DFT results

Task: estimate the MS2 result for MoTiW2Te8 in P3m1 (remark: doubtful: it includes the strain energy of another functional's geometry).
Answer: enthalpy of formation -0.29 eV per atom

Task: estimate the HSE06 result for KRb3Sr4Bi4 in I4mm (+1.2% biaxial strain in the (001) plane).
Answer: lowest optical phonon frequency at Γ (imaginary shown as negative) 18.95 cm^-1

Q: What does optB88-vdW give for LuYO3 in R32 (remark: doubtful: it includes the strain energy of another functional's geometry)?
A: The enthalpy of formation is -3.87 eV per atom.

Task: estimate the PBEsol result for NiYGe in P63/mmc.
Answer: enthalpy of formation -0.81 eV per atom

Q: What does r2SCAN+SOC give for MgHgC4N4S4 in I-4?
A: The mh* (harmonic average over directions) is 3.149 mₑ.

In the lab, unstrained C (diamond, Fd-3m) shows a highest zone-centre phonon of 1332 cm⁻¹ (single crystal, Raman).
Task: estimate the LDA result for carbon (C) in R-3m (+2.4% shear strain between [1-100] and [0001]) (remark: doubtful: the k-mesh, or the interpolation on it, may be too coarse; without LO-TO splitting).
Answer: highest-frequency Γ mode without LO–TO splitting 1607 cm^-1

In experiments on SnHgCu2S4 (I-42m), the band gap is 0.9 eV (powder, diffuse reflectance).
Task: estimate the HSE06 result for SnHgCu2S4 in I-42m.
Answer: calculated VBM–CBM gap 0.73 eV

Task: estimate the r2SCAN+D3(BJ) result for copper metasilicate (CuSiO3) in Pmma (-0.5% biaxial strain in the (001) plane) (remark: not the ground state).
Answer: total magnetic moment per atom 0.20 μB per atom

Q: What does r2SCAN give for MgRuSc2 in P4/mmm (at 1.5 GPa)?
A: The cell volume per atom is 19.8 Å³/atom.

Task: estimate the HSE06 result for Ag2HSeI in P21/m.
Answer: calculated VBM–CBM gap 1.59 eV

Q: What does r2SCAN give for Zn2CdS2Se in I-4m2?
A: The enthalpy of formation is -0.86 eV per atom.

Q: What does PET-OMAD-S (machine-learned potential) give for CuIrMg4 in I422 (at 2.5 GPa)?
A: The cell volume per atom is 17.2 Å³/atom.

Task: estimate the r2SCAN+rVV10 result for Zn3NiIr2Ti3 in P-62m (remark: doubtful: the average over energy may be far from the value at the Fermi level itself, and can even change the other way).
Answer: density of states within about 0.2 eV of the Fermi energy 0.714 states/eV per atom

Task: estimate the r2SCAN+SOC result for Cd3La2Ca in P4/mmm.
Answer: cell volume per atom 29.6 Å³/atom

Task: estimate the PBEsol result for AlLiNa2I4 in I4/mmm.
Answer: cell volume per atom 31.4 Å³/atom

Task: estimate the TPSS result for Ga4MgAs4Se in R3m.
Answer: me* 0.04 mₑ

Task: estimate the LDA result for Cd3GeI8 in R-3m.
Answer: calculated VBM–CBM gap 1.38 eV

Task: estimate the r2SCAN result for CuCaSiGe2 in I4mm.
Answer: cell volume per atom 18.2 Å³/atom

Task: estimate the PET-OMat-S (machine-learned potential) result for Ti5Rh3 in P4/mmm (remark: without LO-TO splitting).
Answer: highest-frequency Γ mode without LO–TO splitting 322 cm^-1

Q: What does SevenNet-0 (machine-learned potential) give for TaCsOBr4 in C2?
A: The GH is 5.34 GPa, the E_Hill is 13.68 GPa, the highest zone-center phonon frequency of the computed cell is 646.1 cm^-1, the Poisson's ratio (Hill) is 0.281, the longitudinal sound speed in the polycrystalline material is 1.938 km s⁻¹ and the transverse acoustic velocity vT in polycrystalline form is 1.070 km s⁻¹.

Q: What does HSE06 give for CaP4 in P21/c?
A: The calculated smallest valence-to-conduction band gap at the same k-point is 1.737 eV.

Q: What does MACE-MPA-0 (machine-learned potential) give for ZnSiN2 in P3m1?
A: The lowest optical phonon frequency at Γ (imaginary shown as negative) is 162.0 cm^-1.

Task: estimate the LDA result for RbCsTe in F-43m (remark: doubtful: it includes the strain energy of another functional's geometry).
Answer: total energy with respect to the P4/nmm structure 7.98 meV/atom

Q: What does PBEsol give for Ga2Pd2ScY in P-3m1?
A: The enthalpy of formation is -0.90 eV per atom.

Task: estimate the r2SCAN+rVV10 result for WTl6O12 in R-3.
Answer: cell volume per atom 13.5 Å³/atom

Task: estimate the PBEsol result for ZnCuZrHf in P4mm.
Answer: enthalpy of formation -0.18 eV per atom

Q: What does N12 give for V2Ti in I4/mmm?
A: The product of resistivity and electron mean free path in the ab plane is 4.314 10⁻¹⁶ Ω m² and the bulk resistivity × MFP, c direction is 7.537 10⁻¹⁶ Ω m².

Task: estimate the r2SCAN+SOC result for Zn3PCl3 in Pm.
Answer: me* 0.30 mₑ

Task: estimate the HSE06 result for Sn2Al3CuZr3 in P-62m (remark: doubtful: it includes the strain energy of another functional's geometry).
Answer: enthalpy of formation -0.48 eV per atom

Task: estimate the PBEsol result for VLiBeO4 in I-4.
Answer: ε(0) 7.5

Task: estimate the PBEsol result for Nb5TaTe6 in P-62m.
Answer: enthalpy of formation -0.16 eV per atom

Task: estimate the r2SCAN result for Pd4Te in P-421c.
Answer: density of states within about 0.4 eV of the Fermi energy 0.444 states/eV per atom and highest zone-center phonon frequency of the computed cell 213.7 cm^-1